Calculated properties

Compound & Symmetry & Functional & Calculated band-gap energy [eV] & measured \\
\hline
3R-WS$_{2}$ & - & DD-r2SCANH with spin-orbit coupling & 1.49 & optical gap = 2.07 eV (3R) \\
orthorhombic ordered Cs$_{1.5}$Rb$_{0.5}$HfO$_{3}$ & Ama2 & r2SCAN meta-GGA & 4.55 & - \\
tetragonal GeP & P4$_{2}$/m & GW (G0W0@r2SCAN) & 0.78 & GeP (C2/m): band gap = 0.9 eV \\
hexagonal CsZnSb & P6$_{3}$/mmc & r2SCAN+rVV10 & 0.76 & - \\
orthorhombic LaNb$_{2}$B$_{6}$ & Immm & r2SCAN meta-GGA & 0.00 & - \\
NbTcN & P4/mmm & r2SCAN meta-GGA & 0.00 & - \\
trigonal PbGe$_{2}$O$_{6}$ & P-31m & DD-r2SCANH with spin-orbit coupling & 2.27 & - \\
rhombohedral CuPN$_{2}$ & R-3m & r2SCAN meta-GGA & 0.79 & - \\
tetragonal ordered Ga$_{0.75}$Al$_{0.25}$N & I-42m & r2SCAN meta-GGA & 2.80 & Ga0.75Al0.25N (alloy, amorphous): optical gap = 4.1 eV (film, from transmission cutoff near 300 nm, UV-visible transmission) \\
orthorhombic CsSrAsSe$_{4}$ & P2$_{1}$2$_{1}$2$_{1}$ & HSE06 hybrid DFT & 2.24 & - \\
In2AsP & I-42d & HSE06 hybrid DFT & 0.91 & - \\
tetragonal Cs$_{2}$CdTiO$_{4}$ & I-4 & DD-RSH-CAM with spin-orbit coupling & 6.49 & - \\
V3Mo7Se18 & R-3m & HSE06 hybrid DFT & 0.94 & - \\
orthorhombic NH$_{4}$AlGeO$_{4}$ & Pna2$_{1}$ & r2SCAN meta-GGA & 4.68 & - \\
trigonal Ge$_{2}$Bi$_{2}$Po$_{3}$Te$_{2}$ & P-3m1 & HSE06 with spin-orbit coupling & 0.00 & - \\
SrGa2N2 & R-3m & HSE06 hybrid DFT & 1.77 & - \\